Simulation summary

At the r2SCAN level, WC-type ZrSe shows a ΔEf of -1.6 eV per atom.

At the r²SCAN+rVV10 level, RbMnO4 (space group P21/c) shows a ΔEf of -1.6 eV per atom.

Measurements on As4S4 (P21/c) find a formation enthalpy of -34.5 kJ/mol for AsS (at 298 K, by fluorine bomb calorimetry). At the r²SCAN+rVV10 level, realgar (As4S4) shows a ΔEf of -0.1 eV per atom.

According to r2SCAN, Ga2SiS (space group #122) has a ΔEf of -0.3 eV per atom.

As measured, WBaO4 (I41/a) has a formation enthalpy of -1703 kJ/mol (298 K). At the HSE06 level, scheelite-type WBaO4 (space group #88) shows a ΔEf of -2.7 eV per atom.

According to r2SCAN, FeSbTe (space group #14) has a ΔEf of 0.0 eV per atom.

According to r²SCAN+rVV10, Ge3Se4 (space group #12) has a ΔEf of -0.2 eV per atom.

According to r2SCAN, CuCo2Ge2 (space group #51) has a ΔEf of -0.1 eV per atom.

According to r²SCAN+rVV10, Cu2SiSe3 (space group #9) has a ΔEf of -0.3 eV per atom.

Experimentally, Mg3As2 (phase not stated) has a formation enthalpy of -440 kJ/mol (298 K, Knudsen effusion mass spectrometry). According to r2SCAN, beta-Mg3As2 (space group #164) has a ΔEf of -0.8 eV per atom.

At the PBEsol level, Y2CaO (space group #166) shows a ΔEf of -1.4 eV per atom.

At the r2SCAN level, CrPrB4 (space group #55) shows a ΔEf of -0.5 eV per atom.